Simulation summary

SrPbRu2O6 (space group I-42m) by DFT (PBE) => net magnetization 0.36 μB per atom
Co3Mn3AsSbP (space group P-6, no. 174), 7.5 GPa by DFT (PBE) => net magnetization 1.04 μB per atom
triiron silicide (Fe3Si) (space group Pm-3m, no. 221) by DFT (PBEsol) => net magnetization 1.52 μB per atom [lab value: Fe3Si (DO3, Fm-3m): saturation moment per atom 1.2 μB (extrapolated to 0 K)]
NiCoHfSi2 (space group I-4m2, no. 119), [110] axis strained uniaxially by +1% by DFT (PBEsol) => net magnetization 0.11 μB per atom
V2CO (space group P4/mmm, no. 123) by DFT (PBE) (remark: not the ground state) => net magnetization 0.15 μB per atom
VTaO4 (space group Pmn2_1, no. 31) by r2SCAN meta-GGA => net magnetization 0.33 μB per atom
CuRh (space group Pm-3m, no. 221) by DFT (PBE) => net magnetization 0.47 μB per atom
Cd2Ni3Mn3C2 (space group P4mm, no. 99) by DFT (PBE) => net magnetization 0.63 μB per atom
Fe2Co3PtNi6 (space group Pm), +1% biaxial strain in the (010) plane by DFT (PBEsol) => net magnetization 1.19 μB per atom
MoEuBC (space group Pnma, no. 62) by PBE+U => net magnetization 1.74 μB per atom
SnAgEr (space group F-43m, no. 216) by r2SCAN meta-GGA => net magnetization 0.96 μB per atom
Cd2Ni4Gd (space group I4/mcm, no. 140) by PBE+U => net magnetization 1.01 μB per atom
SnV2Ti (space group I4/mcm, no. 140) by DFT (PBE) => net magnetization 0.00 μB per atom
RePdSe4 (space group P3m1, no. 156), 0.5 GPa by DFT-LDA => net magnetization 0.15 μB per atom
Sn2MoSe6 (space group C2/m, no. 12), lattice parameters set to MoSn2S6 values by rev-vdW-DF2 => net magnetization 0.05 μB per atom
PtNi (space group R-3m, no. 166) by DFT (PBE) => net magnetization 0.49 μB per atom [lab value: PtNi (disordered, Fm-3m): saturation moment per atom 0.25 μB (disordered, vibrating sample magnetometer)]
MnCuO2 (space group P4/mmm, no. 123), 6 GPa by DFT (PBEsol) => net magnetization 0.00 μB per atom
Be3Mn (space group Pm-3m) by r2SCAN meta-GGA => net magnetization 0.34 μB per atom
PdNi3 (space group Fm-3m, no. 225) by DFT-LDA => net magnetization 0.48 μB per atom [lab value: Ni0.75Pd0.25 (alloy, Fm-3m): saturation moment per atom 0.59 μB]
VTi3O8 (space group Cmmm, no. 65), starting from Cmmm polymorph 1 by DFT-LDA => net magnetization 0.08 μB per atom
NbFePb2O6 (space group Pmm2, no. 25), lattice parameters set to Ba2FeNbO6 values by WC => net magnetization 0.43 μB per atom
Ag4Ru (space group P-1, no. 2) by r2SCAN meta-GGA (remark: not the ground state) => net magnetization 0.00 μB per atom
PdCo2Fe (space group P4/mmm, no. 123), lattice parameters set to FeCo2Ni values by DFT (PBEsol) => net magnetization 1.49 μB per atom
rhodochrosite (manganese(II) carbonate) by DFT (PBE) => net magnetization 0.00 μB per atom